Computed values

## C7H8N4S (P21)
DSH results
calculated lowest direct band-gap energy E_dir: 5.330 eV

## In₅AlP₂As₄ (P4mm), uniaxial strain ε = +1% along [110]
HSE06 results
electronic DOS in a window of about ±0.4 eV centered on the Fermi energy: 0.352 states/eV per atom

## VO2 (Fmm2)
r²SCAN+D3(BJ) results
volume: 10.4 Å³/atom
experiment: VO2 (P21/c): volume 9.79 Å³/atom (diffraction)

## C2H9N11O8 (C2/c), at 2 GPa
LDA results
hole conductivity effective mass (directional harmonic mean): 3.884 m0